## zircon-type lutetium phosphate (space group I41/amd)
optB88-vdW results
elastic stiffness constant C33: 374 GPa
elastic stiffness constant C44: 81.8 GPa
elastic stiffness constant C66: 22.4 GPa
experiment: C33 382 GPa (Brillouin scattering), C44 84.6 GPa (Brillouin scattering), C66 21.7 GPa (Brillouin scattering)